Simulation summary

LiSb₃O₈ (C2/m, #12)
functional: DFT (LDA)
formation energy: -1.78 eV per atom

CoFeO(PO4) (Imma)
functional: DFT (r2SCAN)
net magnetic moment: 0.19 μB per atom

GaScF₆ (R3̄, #148)
functional: DFT-PBE
density: 3.19 g/cm³
cohesive energy: 5.00 eV/atom

SrIBr (Pbcm, #57)
functional: r2SCAN+rVV10
theoretical band gap: 4.45 eV
experimental value: SrIBr (Pnma): optical gap = 5.7 eV (78 K)